Fe$_{2}$CoGe (F$\bar{4}$3m) by HSE06 (remark: doubtful: it includes the strain energy of another functional's geometry) => energy of formation -0.1 eV per atom
Ge3NO4F3 (R3) by HSE06 => median energy of the optical transitions 8.417 eV
Au$_{2}$CdSiSe$_{4}$ (Pmn2$_{1}$) by r2SCAN => volume 26 Å³ per atom
LaScPd$_{10}$Ge$_{4}$ (C2/m) by TM (remark: doubtful: it includes the strain energy of another functional's geometry) => energy of mixing from ScPd5Ge2 and LaPd5Ge2 in the Immm structure 4.776 meV/atom
magnesium boron nitride (P4/mmm) by HSE06 => median energy of the optical transitions 8.684 eV
ScSeS (C2/m), (001) face, 10.1 Å slab by HSE06 => ionization potential 5.7 eV
CaVCrB$_{6}$ (Imm2) by PBEsol => longitudinal speed of sound in a polycrystal 10.32 km/s, transverse speed of sound in a polycrystal 6.403 km/s, elastic Debye temperature 1001 K
magnesium molybdate (Cmcm), nitrogen dopant on an oxygen site (3-fold site), 1/24 substitution by DSH => calculated widest gap near the Fermi level 4.551 eV, calculated gap between filled and empty levels 4.551 eV, net spin moment of the cell 1 μB, largest spin moment on one atom 0.684 μB [observed: undoped MgMoO4 (C2/m): band gap = 4.97 eV (single crystal, optical absorption edge)]